Simulation summary

Cs2CaFe(CN)6 (Fm-3m) was studied in r²SCAN, where its volume equals 20 Å³/atom.

Sc3Ni4Si2B2 (Immm) was studied in GGA-PBE, where its shear modulus equals 83 GPa and its Young's modulus equals 212 GPa.

TlAg5Se3 (P4/mbm) was studied in r²SCAN+rVV10, where its density equals 8.44 g/cm³, its cohesive energy equals 3.10 eV/atom and its states at Fermi level equals 0.057 per eV per atom.

Heusler Fe2VGe was studied in r²SCAN, where its density equals 8.22 g/cm³, its energy above competing phases equals 62 meV/atom, its cohesive energy equals 4.61 eV/atom and its states at Fermi level equals 0.34 per eV per atom.

Rb3Cu2Sn2Cl13 (Pmm2) was studied in HSE, where its calculated band gap equals 1.2 eV.

Within GGA-PBE, LaMgB8 (Pmmm) is found to have a bulk modulus of 158 GPa.

Cs2VO2(AsO4) (Pmc21) was studied in DFT-LDA, where its density equals 4.58 g/cm³.

Within derived from spin-polarised G0W0 from HSE06, MnGeO4 (I4_1md) (start: HSE06) is found to have a widening of HSE06's gap by G0W0 of 0.20 eV.

NaLi4GaS4 (I-4) was studied in HSEsol, where its volume equals 18 Å³/atom.

Within HSE, Ba2BiH (P4/nmm) is found to have a calculated least direct gap of 1.09 eV.

MnO (I-4m2) was studied in GGA-PBE, where its volume equals 13 Å³/atom. Experiment gives MnO (Fm-3m) a volume of 10.99 Å³/atom (diffraction).

Eu2O2I (I4/mmm) was studied in GGA-PBE, where its magnetic moment equals 2.6 μB/atom.